DFT results

ilmenite-type zinc tin trioxide
functional: r2SCAN+U
theoretical smallest direct gap: 2.27 eV
experiment: optical gap 3.7 eV (at an unstated temperature, by optical absorption)

orthorhombic SrDy$_2$O$_4$ (space group Pnma, no. 62)
functional: r2SCAN0
remark: 4f levels left out
theoretical smallest direct gap: 6.35 eV

ErHPo (space group P-6m2)
functional: DFT-HSE06
remark: 4f levels left out
theoretical smallest direct gap: 2.20 eV

rhombohedral ordered ZnTe$_{0.5}$Se$_{0.5}$ (space group R3m, no. 160)
functional: DFT-HSE06
theoretical smallest direct gap: 1.55 eV
experiment: ZnTe0.5Se0.5 (alloy, F-43m): band gap 2.12 eV

orthorhombic bismuth orthoniobate (space group Pbcn, no. 60)
functional: DFT-HSE06
theoretical smallest direct gap: 3.68 eV
theoretical E$_g$ (with SOC): 3.18 eV
experiment: BiNbO4 (P-1): band gap 3.36 eV (powder, diffuse reflectance); BiNbO4 (phase not stated): band gap 2.6 eV

fresnoite-type K$_2$V$_3$O$_8$
functional: DFT-HSE06
theoretical smallest direct gap: 2.88 eV
experiment: optical gap 0.5 eV (in the basal plane, ab-plane reflectance with Kramers-Kronig analysis)

rhombohedral ordered MgTe$_{0.25}$Se$_{0.75}$ (space group R3m, no. 160)
functional: DFT-HSE06
theoretical smallest direct gap: 2.46 eV

rhombohedral CaBi$_2$Te$_4$ (space group R$\bar{3}$m, no. 166)
functional: DFT-HSE06
theoretical smallest direct gap: 1.24 eV